First-principles data

Within PBE+SOC, a two-dimensional crystal of CuO (with the lattice vectors of SnO) is found to have a work function of 4.68 eV.
ordered Al0.5Ga0.5N (No. 123) (uniaxially strained by -0.5% along [110]) was studied in GGA-PBEsol (remark: without LO-TO splitting), where its highest zone-center phonon frequency equals 640 cm-1.
KSrHfBiO6 (F-43m) (+0.75% biaxial strain in the (111) plane) was studied in GGA-PBE, where its lattice constant a equals 8.376 Å, its density equals 6.899 g/cm³, its mean distance to the nearest neighbour equals 2.247 Å, its shortest distance from Sr to its first shell of neighbours equals 2.905 Å, its longest distance from Sr to its first shell of neighbours equals 2.992 Å and its strain normal to the (111) plane equals -0.560 %.
Within GGA-PBE, PtCu2 (No. 71) (remark: doubtful) is found to have a density of 13.44 g/cm³ and a mean distance to the nearest neighbour of 2.628 Å.
Within MACE-MPA-0 (machine-learned potential), ordered Zr0.2Ti0.8N (No. 87) (uniaxially strained by -3% along [100]) is found to have a volume of 10.0 Å³/atom.
Within PBE+D3(BJ), HfZrSnSe6 (No. 156) (under biaxial strain of +2% in the (0001) plane) is found to have a volume of 25.5 Å³/atom.
CoSi (No. 225) was studied in r2SCAN meta-GGA, where its calculated band gap equals 0.00 eV.
RbLiClBr (R3m) was studied in RPBE, where its hole mass (harmonic mean over directions) equals 1.891 m_e.
Within GGA-PBE, FeGa2Te4 (No. 111) (under biaxial strain of -1% in the (001) plane) is found to have a calculated band gap of 0.00 eV.
zinc-blende CdTe (uniaxially strained by -0.5% along [111]) was studied in r²SCAN+SOC, where its volume equals 35.2 Å³/atom. In experiments on unstrained CdTe (F-43m), the volume is 34.01 Å³/atom (diffraction).
Within DFT-LDA, B2 NiGa (Pm-3m) is found to have a density of states within about 0.2 eV of the Fermi level of 0.415 states/eV per atom and a mean Fermi velocity of 7.442 10⁵ m/s.
Within DFT-LDA, Ti2TaMoSe8 (No. 25) is found to have a volume of 20.3 Å³/atom.
PdCoSi2 (Pmc21) was studied in PW91, where its calculated band gap equals 0.00 eV.
A two-dimensional crystal of BiSbSeTe2 (biaxial in-plane strain ε = +1%) was studied in PET-MAD-S 1.6 (machine-learned potential) (remark: without LO-TO splitting), where its highest zone-center phonon frequency equals 187 cm-1.
Within PBE+D3(BJ), InGaSe2 (P-6m2) (+0.8% biaxial strain in the (0001) plane) is found to have a volume of 27.2 Å³/atom.
Within SCAN, HfGeTi2O8 (No. 25) (under biaxial strain of -3% in the (001) plane) is found to have a calculated band gap of 3.39 eV.
Within WC, Co2Cu2Al (No. 44) (uniaxially strained by -1.5% along [100]) is found to have a density of states within about 0.2 eV of the Fermi level of 0.661 states/eV per atom, a spin polarisation near the Fermi level of -36.15 % and a largest spin moment on one atom of 1.471 μB.
InGaPSb (No. 160) (under biaxial strain of -1.5% in the (0001) plane) was studied in r²SCAN+D3(BJ)-ATM, where its energy relative to the unstrained cell equals 5.031 meV/atom and its mean in-plane stress, positive in tension equals -2.011 GPa.
PbSi2C2Sn (No. 156) (with the lattice vectors of GeSi2C2Sn) was studied in r2SCAN meta-GGA, where its calculated band gap equals 0.00 eV.
Fe2PtNi (No. 10) (under biaxial strain of -0.75% in the (001) plane) was studied in RPBE, where its net magnetic moment equals 1.63 μB/atom.
MgZn5S6 (No. 8) (uniaxially strained by +3% along [001], zero transverse strain) was studied in GGA-PBE, where its energy relative to the unstrained cell equals 5.483 meV/atom and its uniaxial stress, positive in tension equals 2.982 GPa.
Within GGA-PBEsol, Pb2HfTiO6 (No. 99) is found to have a density of 9.151 g/cm³, a mean distance to the nearest neighbour of 2.039 Å, a lattice constant a of 5.628 Å and a shortest distance from Pb to another atom of 2.528 Å.
Within r2SCAN meta-GGA, YScSi2O7 (No. 5) (under biaxial strain of +1.2% in the (001) plane) is found to have a lowest optical phonon at the zone centre (negative if imaginary) of 120.2 cm⁻¹, a mean electronic relative permittivity of 3.218 and a long-wavelength refractive index (mean over directions) of 1.794.
Within LAK, Y2TiAlO6 (No. 225) is found to have a density of states within about 0.2 eV of the Fermi level of 0.404 states/eV per atom, a spin polarisation near the Fermi level of 79.10 % and a largest spin moment on one atom of 0.548 μB.